dhcp Al, started as P63/mmc by EAM (force field) -> V/N 16.7 Å3/atom [observed: Al (Fm-3m): volume = 16.60 Å³/atom (diffraction)]
Ru-Cu-Al compound Ru$_5$CuAl$_6$ (Cmmm) by PET-OMAD-S (machine-learned potential) -> lowest zone-center optical phonon frequency (negative if imaginary) 122.3 1/cm
rutile (TiO$_2$) by PBE -> energy relative to the C2/m phase 37.26 meV/atom
Ru$_2$CoNiSi$_8$ (ruthenium cobalt nickel silicide) (P4mm) by PBEsol -> calculated bandgap 0.00 eV
BiSbSe$_2$Te (R3m), -1.2% biaxial strain in the (0001) plane by PBE+D3(BJ) (remark: without LO-TO splitting) -> highest Γ-point phonon frequency 186 1/cm [observed: unstrained BiSbSe2Te (R3m): highest zone-centre phonon = 186.6 cm⁻¹ (5 K, polarised Raman scattering)]
MgTe (magnesium telluride) (F$\bar{4}$3m) by GW (G0W0@PBE) -> calculated bandgap 3.58 eV [observed: band gap = 3.6 eV]
MgCdZnO$_3$ (magnesium cadmium zinc oxide) (P3m1) by PBEsol -> conduction-band effective mass 0.20 m_e
Rb-Au compound RbAu$_5$ (P6/mmm) by PBEsol (remark: doubtful: it includes the strain energy of another functional's geometry) -> formation energy from the elements -0.14 eV per atom
β-Li3PO4 (Pmn21), +2.4% uniaxial strain along [001], other dimensions held by PBEsol -> conduction-band effective mass 0.60 m_e
GaIn$_3$Te$_2$Se$_2$ (F222) by PET-OMat-S (machine-learned potential) -> formation energy from the elements -0.33 eV per atom
ordered Cd$_{0.5}$Hg$_{0.5}$Se (P$\bar{4}$m2) by LDA -> formation energy from the elements -0.36 eV per atom
TaW$_2$MoN$_4$ (tantalum tungsten molybdenum nitride) (P$\bar{3}$m1), -2.4% biaxial strain in the (0001) plane, other dimensions held by r2SCAN -> D(E) averaged from about 0.2 eV below to about 0.2 eV above E$_F$ 0.385 states/eV per atom, mean in-plane stress (negative in compression) -23.32 GPa